Within PBEsol, a (100)-oriented surface of Li3Cl2I (I4/mmm) (5.8 Å thick layer) (remark: doubtful: the cell's symmetry or starting geometry may have kept it from a lower structure) is found to have a theoretical energy band gap of 2.6 eV.
A (100)-oriented surface of Sr2MgB2S6 (C2/m) (14.5 Å thick layer) was studied in PBE, where its EA equals 2.5 eV.
A sheet of HfVSe4 (C2/m) (1 layer) was studied in rSCAN, where its net magnetic moment μ equals 0.2 Bohr magnetons per atom.
Zn-site Mg (Mg_Zn) in MnZnS2 (Cm) (on 1 of 8 sublattice sites) was studied in LDA (remark: doubtful: it includes the strain energy of another functional's geometry), where its substitutional energy equals -1.3 eV.
The (100) surface of WMoSi4 (C2/m) (3.9 Å film) was studied in PBE, where its workfunction equals 4.5 eV.
Within r2SCAN, a (110)-cut slab of ZnSnSb2 (approximately 9 Å thick, with As on the outermost Sb sites) is found to have an ionization energy of 4.9 eV.
Experimentally, bulk SnSe (orthorhombic, Pnma) has a smallest direct gap of 1.2 eV (300 K). A free-standing 2D crystal of alpha-SnSe (Pnma) (2-layer stack) was studied in rev-vdW-DF2, where its theoretical min. direct gap equals 1.000 eV.
A (11-20)-oriented surface of Hf4Al2CN (P-3m1) (6.4 Å thick layer) was studied in PET-OMat-S (machine-learned potential), where its specific surface energy equals 1.9 J/m^2.
Within r2SCAN, a (010)-oriented surface of Ca2Cu (Pnma) (4.1 Å thick layer) is found to have an electronic density of states near the Fermi level (within about 0.2 eV) of 0.736 states/eV per atom.
In the lab, the (110) surface of AlNi (Pm-3m) shows a work function of 4.81 eV (CsCl structure (B2), (110) face, photoemission low-energy cutoff). Within r2SCAN, a (110)-oriented surface of B2 AlNi (16.4 Å thick layer) is found to have a workfunction of 4.9 eV.
CaHgGeSb2 (P-6m2) was studied in LDA, where its electronic density of states near the Fermi level (within about 0.4 eV) equals 0.531 states/eV per atom.
Within LDA, GaAlN2 (P3m1) is found to have a theoretical largest eigenvalue gap in the neighborhood of the Fermi level of 2.591 eV and a theoretical HOMO-LUMO gap of 2.591 eV.
Experimentally, undoped KTa0.5Nb0.5O3 (alloy) has a band gap of 3.6 eV. Within WC, O-site N (N_O) (site 1 of 5) in K2TaNbO6 (C2) (on 1 of 18 sublattice sites) (remark: doubtful: the cells may differ in a second way, such as a distortion that only some of them made, so their differences needn't come from the stated change) is found to have a theoretical largest eigenvalue gap in the neighborhood of the Fermi level of 1.097 eV and a theoretical HOMO-LUMO gap of 0.270 eV.
Within PBEsol, Ti2NbCN2 (Immm) is found to have an electronic density of states near the Fermi level (within about 0.4 eV) of 0.366 states/eV per atom.
Within PW91, a (11-20)-oriented surface of Li2CuAlAs2 (R3m) (8.3 Å thick layer) (remark: doubtful: it includes the strain energy of another functional's geometry) is found to have a specific surface energy of 0.5 J/m^2.
The neutral Ge self-interstitial (Ge_i) in Ge (R-3m) (biaxially strained by +2% in the (111) plane, supercell of 32 atoms, pure-element chemical potentials) was studied in LDA (remark: doubtful: it includes the strain energy of another functional's geometry), where its formation energy equals 2.5 eV.
Within PBEsol, zinc blende Si0.5Ge0.5 is found to have a volume per atom of 21 A^3/atom.
Experimentally, Sc (Fm-3m) has a volume of 23.41 Å³/atom (diffraction). Within PET-MAD-S 1.6 (machine-learned potential), Sc (Fm-3m) is found to have a volume per atom of 25 A^3/atom.
GeSb2S4 (R3m) was studied in rev-vdW-DF2, where its length of lattice vector a equals 3.864 Å and its unit cell dimension c equals 37.68 Å.
Within LDA, Hf-site La (La_Hf) in HfWO4 (P4/mmm) (on 1 of 4 sublattice sites) is found to have an electronic density of states near the Fermi level (within about 0.4 eV) of 0.515 states/eV per atom.
Ni substituting for V in V2N3 (P-3m1) (1 in 14) was studied in r2SCAN, where its substitutional energy equals 3.4 eV.
Si-site Ga (Ga_Si) (next to 2 C) in Si4C3Ge (Pmm2) (on 1 of 16 sublattice sites) was studied in LDA, where its electronic density of states near the Fermi level (within about 0.4 eV) equals 0.072 states/eV per atom.
BaSrF2I2 (R-3m) was studied in PBEsol, where its theoretical energy band gap equals 2.1 eV.
Within r2SCAN, ZrScHg6 (P-6m2) is found to have a length of lattice vector a of 6.380 Å and a unit cell dimension c of 4.843 Å.
A neutral Si vacancy (site 2 of 2) in V6Ni16Si7 (Fm-3m) (29-atom cell) was studied in PBE, where its mean outward relaxation of the nearest neighbours around the defect equals -0.089 Å and its maximum host-atom displacement equals 0.102 Å.
Ni6As2P (P-6) was studied in MACE-MPA-0 (machine-learned potential), where its ΔEf equals -0.3 eV atom⁻¹.
AlIn3AsSb3 (R3m) was studied in PBE (remark: doubtful: it includes the strain energy of another functional's geometry), where its mixing enthalpy with respect to P-43m Al4AsSb3 and P-43m In4AsSb3 equals 8.429 meV per atom.
Within PBE, P-site Sn (Sn_P) in ordered GaP0.5As0.5 (P3m1) (on 1 of 9 sublattice sites) (remark: doubtful) is found to have a substitutional energy of 1.8 eV.
Within PBEsol, RuCu2Al6 (P-3m1) is found to have a length of lattice vector a of 4.036 Å and a unit cell dimension c of 10.23 Å.
Within PBE, a sheet of AlBP2 is found to have a theoretical energy band gap of 1.7 eV.
ScAlN2 (P4/mmm) was studied in PBE (remark: doubtful: it includes the strain energy of another functional's geometry), where its ΔEf equals -1.4 eV atom⁻¹.
Within HSE06@PBE, a free-standing 2D crystal of BiSbTe3 (R3m) (2-layer stack) is found to have a theoretical min. direct gap of 0.725 eV.